DFT results

With GGA-PBEsol, we obtain for Hf₄Zr₃C₂N₅ (space group I4mm) an E_f of -1.68 eV atom⁻¹.
Calculations on a neutral Al vacancy in Ti2IrRhNi2Al2 (space group P-4m2) (32-atom cell, from the pure elements) with r²SCAN+rVV10 yield a formation energy E_f of 3.09 eV.
Calculations on the point defect v_{P}⁰ in La₂Ni₂SbP (space group P6̄m2) (vs. pure elements, 24 atoms/cell) with r²SCAN yield a formation energy E_f of 4.18 eV.
With PBEsol+D3(BJ), we obtain for a neutral Ga vacancy (site 3 of 5) in Ga7AlP8 (space group Pm) (32-atom cell) (remark: doubtful: the moment doesn't fit the electron count, so bands are partly filled on this k-mesh) a net magnetic moment of the simulation cell (spin only) of 1.581 Bohr magnetons and a max. atomic spin moment m_s of 0.178 Bohr magnetons.
With vdW-DF-cx, we obtain for a sheet of CaTlI₃ (space group P2₁/m) (4 layers thick) an orientationally averaged effective hole mass (harmonic average) of 1.671 m_0.
Calculations on Sn₂SeSTe₂ (space group Pm) with r²SCAN+rVV10 yield a cell volume per atom of 28.9 Å^3/atom.
With r²SCAN+D3(BJ), we obtain for AlB2-type yttrium diboride an E_f of -0.67 eV atom⁻¹.
Calculations on zirconia (ZrO₂) (space group C2/m) with GGA-PBEsol yield a calculated direct band gap of 4.448 eV. Experimentally, ZrO2 (monoclinic, P21/c) has a smallest direct gap of 5.3 eV (electron energy loss spectroscopy).
With WC, we obtain for the (101̄0) Pt₅Al surface (space group P6̄2m) (t_film = 12.4 Å) a DOS near E_F (about ±0.2 eV) of 1.059 states/eV per atom.
Calculations on a neutral P interstitial in CuGe2P3 (space group Imm2) (30-atom cell, from the pure elements) with MACE-MPA-0 (machine-learned potential) yield a formation energy E_f of 2.42 eV.
Calculations on NaHf₂ZrO₆ (space group Cm) with GGA-PBEsol (remark: doubtful: the cell and its end members may not have kept one structure) yield an enthalpy of mixing ΔH_mix from the Cm end members NaZr₃O₆ and NaHf₃O₆ of -9.448 meV atom⁻¹.
With rev-vdW-DF2, we obtain for the (112̄0) LaYS₂ surface (space group R3̄m) (t_film = 7.9 Å) a vacuum work function of 2.88 eV.
Calculations on ScBr₂I (space group C2/m) with r²SCAN+D3(BJ) yield a unit-cell edge length a of 6.708 Å, a lattice parameter b of 12.20 Å and a c-axis lattice parameter of 6.763 Å.
With r²SCAN, we obtain for the point defect Br_{Te} (site 1 of 2) in Sc₄AsTe₃ (space group I4/mmm) (1 out of 12) a DOS near E_F (about ±0.4 eV) of 0.620 states/eV per atom.
Calculations on ScPt₂Zn₂Ga₂ (space group R3̄m) with PET-MAD-S 1.6 (machine-learned potential) yield an E_f of -0.73 eV atom⁻¹.
Calculations on a (100) film of Ba₃Sr₂Pt (thickness t ≈ 9 Å (ordered-cell indices), Rb substitution at the outermost Ba sites) with HSE yield a calculated band-gap energy of 0.00 eV.
Calculations on the (112̄0) Pt₃Ni₄ surface (space group R3m) (t_film = 4.0 Å) with r²SCAN yield a DOS near E_F (about ±0.2 eV) of 0.782 states/eV per atom, a spin polarisation of the electronic states near the Fermi level of -58.39 % and a max. atomic spin moment m_s of 1.218 Bohr magnetons.
Calculations on the point defect Ga_{In} in Zr₃InC (space group Cmcm) (1 out of 6) with WC (remark: doubtful: it includes the strain energy of another functional's geometry) yield an energy of substitution of -0.43 eV.
Calculations on VTe₃ (space group P2₁/m) with rev-vdW-DF2 yield a DOS near E_F (about ±0.2 eV) of 0.547 states/eV per atom, a spin polarisation of the electronic states near the Fermi level of 28.38 % and a max. atomic spin moment m_s of 0.619 Bohr magnetons.
Calculations on In8Al15GeP24 (space group R3) with GGA-PBEsol (remark: doubtful) yield a max. atomic spin moment m_s of 0.029 Bohr magnetons.
Calculations on Bi₃Sb₃S₂Te₇ (space group P1) with mTASK yield a calculated direct band gap of 1.305 eV.
With GGA-PBEsol, we obtain for PdAu₃Sn₆ (space group P3m1) (remark: without LO-TO splitting) a top zone-centre optical mode of 169 1/cm.
With r²SCAN, we obtain for a neutral Ca-on-La antisite in CaLaPt4Sn2 (space group P-6m2) (32-atom cell) a DOS near E_F (about ±0.4 eV) of 0.463 states/eV per atom.
Calculations on the (110) Hf₃Zr₂C₅ surface (space group I4/mmm) (t_film = 6.9 Å) with r²SCAN yield a DOS near E_F (about ±0.2 eV) of 0.149 states/eV per atom.